Q: What does SG4 give for CoNiAs (P-62m)?
A: The calculated band gap is 0.00 eV.

Task: estimate the HSE06 result for the MgTl₂SiTe₄ (1 0 0) surface (I-42m) (4.2 Å film).
Answer: calculated band gap 1.47 eV

Q: What does rev-vdW-DF2 give for RhCu₂Al₃ (P4/mmm)?
A: The calculated band gap is 0.00 eV.

Q: What does r2SCAN+D3(BJ) give for the Pt₃Sb₂ (1 1 0) surface (Ibam) (11.1 Å film)?
A: The calculated band gap is 0.00 eV.

Task: estimate the HSE06+D3(BJ) result for NbTi₂Mo₂S₁₀ (Cm).
Answer: calculated band gap 0.00 eV

Task: estimate the HISS result for CsI2F (P4/mmm).
Answer: calculated band gap 2.83 eV

Task: estimate the HSE06 result for Ti6CuTeSe (P-6).
Answer: calculated band gap 0.00 eV

Task: estimate the HSE06 result for MgBe₃C₄N₈ (I222).
Answer: calculated band gap 5.14 eV

Task: estimate the HSE06 result for a thin film exposing the (11-20) face of LiYbPb (about 10 Å thick, with Ag for the outermost Li).
Answer: calculated band gap 0.00 eV

Q: What does HSE06 give for the (001) surface of Y2Pt6Si (C2/m) (11.7 Å film)?
A: The calculated band gap is 0.00 eV.

Q: What does HSE06 give for BaGaAl (P-6m2)?
A: The calculated band gap is 0.00 eV.

Q: What does HSE06 give for Zn₅Cd₃Hg₂Se₂Te₈ (Pm)?
A: The calculated band gap is 0.94 eV.

Task: estimate the HSE06 result for TaWCo₄ (P6₃mc).
Answer: calculated band gap 0.00 eV

Task: estimate the PBEsol result for the (010) surface of NbVC (Pnma) (8.9 Å film).
Answer: calculated band gap 0.00 eV

Q: What does HSE06 give for a sheet of Ge6SnSe8 (R-3) (2 layers)?
A: The calculated band gap is 1.21 eV.

Task: estimate the HSE06 result for the SrCuGaSi₂ (1 0 0) surface (I-4m2) (8.5 Å film).
Answer: calculated band gap 0.00 eV

Q: What does HSE06 give for the (11-20) surface of BaAgP (P63/mmc) (11.1 Å film)?
A: The calculated band gap is 0.81 eV.

Task: estimate the HISS result for the In₂GaTe₂Se (1 0 0) surface (I4mm) (4.2 Å film).
Answer: calculated band gap 0.00 eV

Q: What does HSE06 give for the ZrTiO₄ (0 0 1) surface (P2₁) (15.3 Å film)?
A: The calculated band gap is 3.42 eV.
In the lab, bulk ZrTiO4 (alloy, Pbcn) shows a band gap of 3.65 eV (diffuse reflectance at room temperature).

Q: What does HSE06+D3(BJ) give for a freestanding sheet of NbFeSe₂ (P2₁/c) (1 layer)?
A: The calculated band gap is 0.00 eV.

Q: What does HSE06 give for RhCuAl₂ (Cmme)?
A: The calculated band gap is 0.00 eV.

Task: estimate the r²SCAN result for the BaMg₂Zn₂Ge₂ (11-20) surface (R-3m) (11.2 Å film).
Answer: calculated band gap 0.00 eV

Q: What does HSE06+D3(BJ) give for VSn₄Se₁₀ (C2/m)?
A: The calculated band gap is 0.00 eV.

Task: estimate the r2SCAN+rVV10 result for the Ti₂Ni₂GeSi (1 1 0) surface (Pmc2₁) (9.7 Å film).
Answer: calculated band gap 0.00 eV